First-principles data

Within DFT-PBEsol, ordered PbSe0.5Te0.5 (R3m) is found to have a V/N of 40 A^3/atom.
Within DFT-PBEsol, beta-lithium phosphate is found to have a volumetric mass density of 2.491 g/cm³, an average nearest-neighbour interatomic distance of 1.693 Å, an a of 6.097 Å, a length of lattice vector b of 5.228 Å, a c-axis lattice parameter of 4.842 Å and a P-site bond length averaged over the 4 nearest neighbours of 1.554 Å. Experimentally, it has a density of 2.48 g/cm³ (lithiophosphate, X-ray) and a = 6.13, c = 4.87 Å (powder X-ray diffraction, on the paper's own axes).
aluminum nitride (Fm-3m) was studied in DFT-PBE (remark: without LO-TO splitting), where its highest phonon wavenumber at q = 0 (without LO–TO splitting) equals 441 cm-1. Measurements on AlN (F-43m) find a highest zone-centre phonon of 646 cm⁻¹ (film, infrared spectroscopic ellipsometry).
Within DFT-r2SCAN, gallium nitride (P6_3/mmc) is found to have a bulk modulus B of 165 GPa. Experimentally, GaN (wurtzite, P63mc) has a bulk modulus of 207 GPa (single crystal, X-ray diffraction).
TiRuTe (F-43m) (at the lattice parameters of TiFeTe) was studied in MACE-MPA-0 (machine-learned potential), where its polycrystalline longitudinal sound velocity equals 6.191 km/s, its vt (polycrystal) equals 2.104 km/s and its Debye temperature derived from elastic moduli equals 280.7 K.
GeSi7C8 (R3m) was studied in DFT-PBE, where its harmonic average of the effective mass of holes over crystal directions equals 0.615 m0.
beta-triniobium octabromide ((0001) biaxial strain, ε∥ = +2%, ε⊥ = 0) was studied in PBE+D3(BJ), where its E(ε) − E(0) equals 7.141 meV per atom and its mean in-plane stress σ∥ (positive = tensile) equals 2.294 GPa.
BiAsSe2Te (R3m) was studied in PET-MAD-S 1.6+D3(BJ) (machine-learned potential), where its elastic stiffness constant C44 equals 22.40 GPa and its νH equals 0.261.
Within DFT-PBE, TiW (Cmmm) (-0.8% biaxial strain in the (010) plane) is found to have a V/N of 16 A^3/atom.
Be3ZnSe4 (R3m) was studied in PBEsol0, where its theoretical direct gap Eg,dir equals 4.557 eV.
Within DFT (LDA), ordered LiCl0.5I0.5 (R-3m) (biaxial ε∥ = -1.2%, (10-10) plane) is found to have an a of 3.872 Å, a c-axis lattice parameter of 18.40 Å, a volumetric mass density of 3.715 g/cm³, an average nearest-neighbour interatomic distance of 2.631 Å, a shortest Cl–neighbor distance in the first coordination shell of 2.568 Å and a maximum first-shell Cl–neighbour separation r_max of 2.632 Å.
Within DFT-PBEsol, NbMo3N4 (P-6m2) (P-6m2 order with 6% unlike pairs) (remark: doubtful: it includes the strain energy of another functional's geometry) is found to have an E_form of -0.8 eV/atom.